DFT results

Crystal & Space group & System & Theory & Mean atomic volume [Å3/atom] & experiment \\
\hline
CdNiO$_{2}$ (cadmium nickel oxide) & R$\bar{3}$m & +1.2% biaxial strain in the (0001) plane & PBE+U & 12 & - \\
zinc-blende gallium(III) phosphide & - & - & DFT (LDA) & 20 & volume = 20.24 Å³/atom (diffraction) \\
Ba4AlFeNb2O12 & Amm2 & +4.5% uniaxial strain along [010] & CHGNet 0.3.0 (machine-learned potential) & 14 & - \\
NbSe$_{5}$Te$_{3}$W$_{3}$ & Cm & +1% biaxial strain in the (100) plane & PBE+D3(BJ) & 22 & - \\